- KNiAsO4 (R-3): r2SCAN+U total magnetic moment per atom 0.00 μ_B/atom
- NiCoSe2 (P-3m1), double counting: fixed, kelvin: 600: PBEsol+DMFT at 600 K with a fixed double counting, paramagnetic DMFT spectral gap in the paramagnetic state 0.0 eV, DMFT quasiparticle mass enhancement m*/mb 2.0, Sommerfeld constant per formula unit calculated within DMFT 18.4 mJ/(mol K²), largest screened local moment along one axis from paramagnetic DMFT 0.7 μ_B, largest DMFT instantaneous local moment m_inst along the spin quantisation axis 1.60 μ_B
- Co5Pd (P-3m1): DFT-r2SCAN total magnetic moment per atom 1.60 μ_B/atom
- GdMg3 (Fm-3m): r2SCAN+rVV10 incompressibility 42 GPa
- CaNi2Si3 (I-4m2): DFT-r2SCAN total magnetic moment per atom 0.00 μ_B/atom
- Rb2O (R-3m): rev-vdW-DF2 atomic volume 28.8 Å^3/atom [expt.: Rb2O (Fm-3m): volume = 25.52 Å³/atom (diffraction)]
- CeIrPt2B (P4mm): DFT-r2SCAN crystallographic density Dx 15.33 g/cm³, energy above the lowest-energy combination of other phases 23 meV atom⁻¹, cohesive energy 6.60 eV per atom, electronic density of states at the Fermi level N(EF) 0.34 per eV per atom
- Ba2Rh3CuP4 (C222): DFT-r2SCAN heat of formation -0.95 eV per atom
- AgFeOF2 (Ima2): r2SCAN+U atomic volume 12.1 Å^3/atom
- Ca7Ru3 (P63mc): DFT-PBEsol total magnetic moment per atom 0.00 μ_B/atom
- CsCrI3 (C2/c): DFT-PBE atomic volume 42.3 Å^3/atom
- ZrCu2 (I4/mmm): DFT-r2SCAN atomic volume 15.2 Å^3/atom